Calculated properties

* HfGeTiSiO₈ in I4̄m2, P = 20 GPa: BLYP average volume per atom 10.6 Å³/atom
* ZrAl₂SrO₆ in P4/mmm: SCAN (remark: without LO-TO splitting) highest-frequency Γ mode without LO–TO splitting 835 cm⁻¹
* SnNbS₂Se₂ in P2/m, -1.6% (100) biaxial strain: PBE+D3(BJ) d_max from Sn to its first coordination shell 2.724 Å, strain component in the direction normal to (100) 1.169 %
* NaS₂ in I4̄2d: RPBE+D3 formation energy -0.76 eV atom⁻¹; vs expt.: formation enthalpy = -410 kJ/mol for Na2S4 (298.15 K)
* CrPS₄ in C2/m: RPBE net magnetization 0.50 μ_B/atom
* NiCuIrRu in P4mm: SevenNet-l3i5 (machine-learned potential) lowest optical-branch frequency at the BZ center (negative for an imaginary mode) 103.0 cm⁻¹
* Ru₅Hf₂N₇ in C2/m: RPBE computed band-gap energy 0.00 eV
* V₂ZnO₆ in C2: PBE0 computed minimum direct energy gap 4.875 eV; vs expt.: V2ZnO6 (C2/m): smallest direct gap = 2.6 eV (powder, diffuse reflectance)
* Bi2InSbTe6, sheet, +1% biaxial strain in its plane: HSE03 (remark: doubtful) electron affinity 4.85 eV
* Tl₂ClI in P4/mmm: r²SCAN bulk modulus B 18 GPa
* ZrTaCN in P3m1, +2.4% [11̄00] uniaxial strain: GGA-PBE average DOS within approximately ±0.2 eV of the Fermi level 0.738 states/eV per atom, average Fermi velocity 2.913 10⁵ m/s, strain energy 8.292 meV per atom, stress along the uniaxial loading direction (positive for tension) 9.407 GPa
* InSc₂N₃ in P4/mmm, +4.5% [001] uniaxial strain: GGA-PBEsol average Poisson strain -0.978 %